Calculated properties

Formula	Symmetry	Case	Method	Cell volume per atom [Å³/atom]	measured
tetragonal Ag2Cu3Zn	P4/mmm	-	GGA-PBEsol	13	-
Ti2Au	I4/mcm	-	EAM (force field)	19	-
Nb4AsP3	Cm	-	SOGGA	16	-
tetragonal NaCuInGaTe4	I-4	-	PET-OMAD-S (machine-learned potential)	32	-
trigonal GaAl3AsSb3	P3m1	+2.4% [0001] uniaxial strain	r2SCAN+SOC	28	-
rhombohedral In5Ga2P5As2	R3m	at p = 3 GPa	GGA-PBEsol	24	-
monoclinic digallium trisulfide	-	at p = 8 GPa	DFT-LDA	18	Ga2S3 (Cc) at ambient pressure: volume 21.34 Å³/atom (294 K, diffraction)
vacancy-ordered double perovskite rubidium hexachlorostannate(IV)	-	-	r2SCAN+D3(BJ)	28	volume 28.94 Å³/atom (diffraction)
cubic Ni3AgN	Pm-3m	under biaxial strain of +3% in the (001) plane	r2SCAN meta-GGA	11	-
rhombohedral Y2Sc3AgSe8	R3m	-	GGA-PBEsol	26	-
ScSbTe	P4/nmm	-	rSCAN	28	-
trigonal silver thioaluminate	P3m1	-	DFT-LDA	18	volume 18.14 Å³/atom (diffraction)
monoclinic PdCu2	C2/m	-	DFT-LDA	12	-
tetragonal Pd2Au2Sn	I4/mmm	-	GGA-PBEsol	17	-
In3PAsSb	C2221	-	HSE06 hybrid DFT	29	-
orthorhombic PtRh2Zn	Cmmm	-	PET-MAD-S 1.6 (machine-learned potential)	14	-